DFT results

AgCs5Cl4 (I4/mmm), uniaxial strain ∥ [001]: +0.8% by DFT (r2SCAN) (remark: without LO-TO splitting) -> ω_max(Γ) 131 cm^-1
BaCaS2 (P63/mmc) by r²SCAN+D3(BJ)-ATM (remark: without LO-TO splitting) -> ω_max(Γ) 316 cm^-1
FeScB2O6 (R-3) by DFT-PBEsol (remark: not the ground state; without LO-TO splitting) -> ω_max(Γ) 1205 cm^-1
Ge3Si5 (R3m), +0.8% uniaxial strain along [0001] by Tersoff (force field) (remark: without LO-TO splitting) -> ω_max(Γ) 511 cm^-1
ordered In0.8Al0.2N (R3m) by DFT (r2SCAN) (remark: without LO-TO splitting) -> ω_max(Γ) 761 cm^-1
NaBrF2 (P63/mmc) by PET-MAD-S 1.6 (machine-learned potential) (remark: without LO-TO splitting) -> ω_max(Γ) 506 cm^-1
TiPd2In (Fm-3m) by GAM (remark: without LO-TO splitting) -> ω_max(Γ) 200 cm^-1
Br3F (Cmc2_1) by rVV10 (remark: without LO-TO splitting) -> ω_max(Γ) 377 cm^-1
Pb4S2SeTe (Cm) by DFT (r2SCAN) (remark: without LO-TO splitting) -> ω_max(Γ) 194 cm^-1
SnAg2GeBr6 (R3), uniaxially strained by -4.5% along [0001], zero transverse strain by hybrid DFT (HSE06) (remark: without LO-TO splitting) -> ω_max(Γ) 203 cm^-1
SnCdPb2Se4 (R3m), uniaxial strain ∥ [0001]: +0.8% by DFT (r2SCAN) (remark: without LO-TO splitting) -> ω_max(Γ) 160 cm^-1
IrHfSi2 (Pmn2_1) by hybrid DFT (HSE06) (remark: without LO-TO splitting) -> ω_max(Γ) 412 cm^-1
ordered Ga0.25Al0.75Sb (P-4m2) by DFT (r2SCAN) (remark: without LO-TO splitting) -> ω_max(Γ) 341 cm^-1
SnS2 (Fd-3m), -3.6% uniaxial strain along [001] by DFT (r2SCAN) (remark: without LO-TO splitting) -> ω_max(Γ) 326 cm^-1; vs experimental value: unstrained SnS2 (P-3m1): highest zone-centre phonon 339 cm⁻¹ (single crystal, room-temperature far-infrared reflectivity)
In2NP (P3m1), under an applied pressure of 0.5 GPa by DFT-PBEsol (remark: without LO-TO splitting) -> ω_max(Γ) 526 cm^-1
Pt3Ti2 (I4/mmm) by DFT (r2SCAN) (remark: without LO-TO splitting) -> ω_max(Γ) 285 cm^-1
Al3WTi2 (R-3m) by hybrid DFT (HSE06) (remark: without LO-TO splitting) -> ω_max(Γ) 559 cm^-1
CsCaP (P4/nmm), at 2 GPa by DFT-PBEsol (remark: without LO-TO splitting) -> ω_max(Γ) 266 cm^-1
Zn4MgS2Se3 (R3m) by DFT (r2SCAN) (remark: without LO-TO splitting) -> ω_max(Γ) 357 cm^-1
La3ZnIn2 (P4/mmm) by DFT-PBEsol (remark: without LO-TO splitting) -> ω_max(Γ) 119 cm^-1
Ti4PN2S (P-6m2) by MACE-MPA-0 (machine-learned potential) (remark: without LO-TO splitting) -> ω_max(Γ) 431 cm^-1
TaS2 (R-3m), -0.8% uniaxial strain along [1-100] by r²SCAN+D3(BJ) (remark: without LO-TO splitting) -> ω_max(Γ) 385 cm^-1; vs experimental value: unstrained TaS2 (2H, P63/mmc): highest zone-centre phonon 404 cm⁻¹ (single crystal, 300 K, Raman spectroscopy)
ScGeNO2 (Imma) by MACE-MPA-0 (machine-learned potential) (remark: without LO-TO splitting) -> ω_max(Γ) 707 cm^-1
β-Mg2Si, (001) plane strained biaxially by +2% by DFT (r2SCAN) (remark: without LO-TO splitting) -> ω_max(Γ) 274 cm^-1; vs experimental value: unstrained Mg2Si (Fm-3m): highest zone-centre phonon 266.9 cm⁻¹ (300 K, infrared-active TO mode)